Formula	Space group	System	Method	Remark	Result	experimental value
AuBi	#123	-	DFT-PBE	-	ρ_0λ along c 8.958 10⁻¹⁶ Ω m²	-
GaInAsSb	#160	+3% uniaxial strain along [0001]	DFT (LDA)	-	cell volume per atom 28.1 Å³/atom	-
ZrTaNb2N4	Pmm2	-1% biaxial strain in the (001) plane	DFT (r2SCAN)	-	d_max from Ta to its first coordination shell 2.222 angstrom; (001) out-of-plane strain 0.624 %	-
hexagonal diamond elemental silicon	-	-	DFT-PBE	-	Debye temperature from elastic wave velocities 626.8 K	Si (diamond, Fd-3m): Debye temperature = 636 K (calorimetric, low-temperature limit)
Mg4MnO5	#166	-0.8% uniaxial strain along [0001]	MACE-MPA-0 (machine-learned potential)	-	cell volume per atom 10.1 Å³/atom	-
Sn4SSe2Te	Pmm2	-	DFT-PBEsol	-	d_max from Sn to its first coordination shell 3.200 angstrom	-
omega-phase titanium	-	at 2 GPa	DFT-PBE	doubtful: the average over energy may be far from the value at the Fermi level itself, and can even change the other way	density of states N(E) averaged over approximately E_F ± 0.2 eV 0.966 states/eV per atom	-
InGa2AlO6	#146	-	revPBE+D3(BJ)	doubtful: it includes the strain energy of another functional's geometry	ΔE_f -2.03 eV per atom	-
ScInN2	#187	+2.4% uniaxial strain along [0001]	r²SCANh	-	theoretical band gap 1.40 eV	-
hafnium(IV) telluride (HfTe2)	#164	-	PBE+D3(BJ)	-	density of states N(E) averaged over approximately E_F ± 0.2 eV 0.295 states/eV per atom; direction-averaged ω_p 2.785 eV; Drude plasma frequency for light polarized in the basal plane 3.170 eV; intraband plasma frequency ω_p (E ∥ c) 1.779 eV; mean ρ_0 × λ over crystal directions 35.63 10⁻¹⁶ Ω m²; ρλ figure of merit for basal-plane transport 27.48 10⁻¹⁶ Ω m²	-
molybdenum(IV) telluride (MoTe2)	-	isolated sheet, +1.6% uniaxial strain in its plane, at right angles to a shortest lattice vector, other dimensions held	Stillinger-Weber (force field)	without LO-TO splitting	highest Γ-point phonon frequency 331 cm-1	-
SiSn	#51	-	PW91	-	cell volume per atom 27.6 Å³/atom	-
CuZnS2	#12	-	DFT-PBEsol	-	density of states N(E) averaged over approximately E_F ± 0.2 eV 0.323 states/eV per atom; average Fermi velocity 5.849 10⁵ m/s	-
wurtzite tin monocarbide	#186	-0.75% biaxial strain in the (0001) plane	DFT-PBE	without LO-TO splitting	highest Γ-point phonon frequency 621 cm-1	-
NbCo2NiSi2	Pmn21	-	SevenNet-l3i5 (machine-learned potential)	-	ΔE_f -0.59 eV per atom	-
titanium(IV) selenide (TiSe2)	-	isolated sheet	DFT-PBEsol	-	work function Φ 5.34 eV	-
TaSiC2	P63mc	at 5 GPa	WC	-	density of states N(E) averaged over approximately E_F ± 0.2 eV 0.338 states/eV per atom	-
AuIn2Sn2Sb	#160	+1.2% biaxial strain in the (0001) plane	DFT-PBEsol	-	density of states N(E) averaged over approximately E_F ± 0.2 eV 0.435 states/eV per atom; mean in-plane stress σ_∥ (positive = tensile) 0.548 GPa	-
CsCl-type TiFe	-	+1.2% biaxial strain in the (001) plane	DFT (r2SCAN)	without LO-TO splitting	highest Γ-point phonon frequency 251 cm-1	-
KCeIrO4	#107	-	DFT-PBEsol	-	total magnetic moment per atom 0.03 μB per atom	-
RbAgI2	#164	at 2 GPa	DFT (r2SCAN)	without LO-TO splitting	highest Γ-point phonon frequency 114 cm-1	-
MoSi4C5	#156	+2.4% uniaxial strain along [11-20], other dimensions held	PET-OMAD-S (machine-learned potential)	-	ΔE vs. the undeformed cell 7.525 meV per atom; tension-positive uniaxial stress 8.956 GPa	-
cubic niobium(III) nitride	-	at 4 GPa	rVV10	-	density of states N(E) averaged over approximately E_F ± 0.2 eV 0.474 states/eV per atom; average Fermi velocity 8.183 10⁵ m/s	-
Cd2OFCl	Cmme	on the lattice of Pb2OFCl	DFT-PBEsol	-	theoretical E_g (direct) 0.867 eV	-
orthorhombic tridymite (silicon(IV) oxide)	#20	+2.4% biaxial strain in the (001) plane	DFT-PBE	without LO-TO splitting	highest Γ-point phonon frequency 1220 cm-1	unstrained SiO2 (P42/mnm): highest zone-centre phonon = 966.2 cm⁻¹ (Raman)
rock-salt BaTe	Fm-3m	-	GW (G0W0 from PBE)	-	theoretical band gap 2.67 eV	-
Cu4Zn4AsP3	#215	-3% biaxial strain in the (001) plane	DFT-PBE	-	density of states N(E) averaged over approximately E_F ± 0.4 eV 0.098 states/eV per atom; mean in-plane stress σ_∥ (positive = tensile) -3.205 GPa	-
LuMnHg2	#123	-2% biaxial strain in the (100) plane	DFT-PBEsol	-	cell volume per atom 19.8 Å³/atom	-
aluminum orthoniobate (AlNbO4)	#115	-	SevenNet-l3i5 (machine-learned potential)	without LO-TO splitting	highest Γ-point phonon frequency 671 cm-1	-
VPtTe4	#10	at 2 GPa	r²SCAN+rVV10	-	total magnetic moment per atom 0.30 μB per atom	-
LaTaO2Se2	#166	-	DFT-PBE	doubtful: it includes the strain energy of another functional's geometry	ΔE_f -1.61 eV per atom	-
InLiO	#123	-	WC	-	density of states N(E) averaged over approximately E_F ± 0.2 eV 0.158 states/eV per atom; average Fermi velocity 7.606 10⁵ m/s	-